DFT results

orthorhombic Al3 Pd1 (space group Pnma) by r2SCAN → mean atomic volume 16.2 A^3/atom
tetragonal Co1 Pd3 Zn4 (space group P4/mmm) by MACE-MPA-0 (machine-learned potential) → mean atomic volume 13.9 A^3/atom
CdTe (space group Pnma) by PBEsol → mean atomic volume 32.1 A^3/atom; vs experiment: CdTe (F-43m): volume = 34.01 Å³/atom (diffraction)
monoclinic B2 K4 Li1 Na1 P4 (space group Cm) by MACE-MPA-0 (machine-learned potential) → mean atomic volume 25.5 A^3/atom
rhombohedral Ir1 Pd3 Yb2 (space group R3̄m) by SevenNet-l3i5 (machine-learned potential) → mean atomic volume 18.5 A^3/atom
BaPtO3 (space group P63mc) by r2SCAN → mean atomic volume 15.7 A^3/atom
monoclinic Co1 Ni1 W1 (space group C2) by PBEsol → mean atomic volume 11.9 A^3/atom
triclinic Hg1 Rb1 (space group P1̄) by r2SCAN → mean atomic volume 42.7 A^3/atom
rhombohedral Ag1 Cl1 (space group R3m) by PBEsol → mean atomic volume 25.5 A^3/atom; vs experiment: Ag1 Cl1 (Fm-3m): volume = 21.33 Å³/atom (diffraction)
In2Ga3PSb4 (space group R3m) by r2SCAN → mean atomic volume 29.6 A^3/atom
orthorhombic As1 Au8 Cs2 P3 Rb2 (space group C222) by r2SCAN → mean atomic volume 33.4 A^3/atom
hexagonal Co1 Hf6 In2 (space group P6̄2m) by r2SCAN (remark: doubtful) → mean atomic volume 20.6 A^3/atom